With PBE, we obtain for PtNi3Al4 (No. 123) a mean density of states in a window of roughly ±0.2 eV centred on EF of 0.413 states/eV per atom.
Calculations on TaIrO4 (P21/c) (at 20 GPa) with HSE06@PBE yield a calculated smallest direct gap of 2.047 eV.
With LDA, we obtain for zinc-blende GaAs ((110) in-plane biaxial strain of -0.75%) (remark: without LO-TO splitting) a top zone-centre optical mode of 277 1/cm. In the lab, unstrained GaAs (F-43m) shows a highest zone-centre phonon of 269.1 cm⁻¹ (polycrystal, 295 K, micro-Raman).
With LDA, we obtain for Sb2Te3 (No. 166) a mean atomic volume of 31 A^3/atom. Measurements on it find a volume of 31.97 Å³/atom (302 K, diffraction).
Calculations on Cu (Fm-3m) with PBE (remark: doubtful) yield an average vF of 10.89 10⁵ m/s.
Calculations on Ir2PtNiSi4 (No. 6) with PBEsol (remark: doubtful: it includes the strain energy of another functional's geometry) yield an E_f of -0.7 eV atom⁻¹.
With HSEsol, we obtain for Ga4Al3P7 (No. 160) a calculated smallest direct gap of 2.671 eV.
Calculations on NbMo2TaS8 (No. 187) (at 1 gigapascals) with r2SCAN+D3(BJ) yield a lattice constant a of 3.240 Å, a c-axis length of 24.12 Å, a ρ of 5.471 g cm⁻³, an average nearest-neighbor distance of 2.430 Å, a shortest S nearest-neighbour distance of 2.414 Å and a longest S bond length in the first coordination shell of 2.447 Å.
With revPBE, we obtain for B2 CoAl (at 6 gigapascals) (remark: doubtful) an average vF of 2.933 10⁵ m/s.
With LDA, we obtain for trigonal Se (No. 154) ((0001) in-plane biaxial strain of -1.2%) (remark: without LO-TO splitting) a top zone-centre optical mode of 195 1/cm. Experiment gives unstrained Se (trigonal, P3121) a highest zone-centre phonon of 237 cm⁻¹ (A1 Raman).
With PBE, we obtain for ordered ZnSe0.4Te0.6 (No. 160) (+2% (10-10) biaxial strain, out-of-plane dimension fixed) a CBM effective mass of 0.06 m0.
Calculations on ordered W0.5Mo0.5O3 (No. 129) ((110) in-plane biaxial strain of +1%) with PET-MAD-S 1.6 (machine-learned potential) (remark: without LO-TO splitting) yield a top zone-centre optical mode of 1029 1/cm.
With PBE, we obtain for SnGe3Se3Te (No. 6) (remark: doubtful: it includes the strain energy of another functional's geometry) an E_f of -0.2 eV atom⁻¹.
Calculations on wurtzite GaN (P63mc) (-3% biaxial strain in the (11-20) plane) with PBE yield a wavenumber of the lowest-lying optical phonon at the Brillouin zone centre (negative if imaginary) of 132.2 1/cm.
With PBE+D3(BJ), we obtain for Re2V2S7Te (P3m1) a ρ of 6.657 g cm⁻³, an average nearest-neighbor distance of 2.394 Å, a lattice constant a of 3.173 Å, a c-axis length of 23.64 Å and a mean first-shell distance at the Re site of 2.377 Å.
With PBE+D3(BJ), we obtain for Hf2SSeTe2 (P3m1) (P3m1 order with 20% unlike pairs) a calculated band-gap energy of 0.0 eV.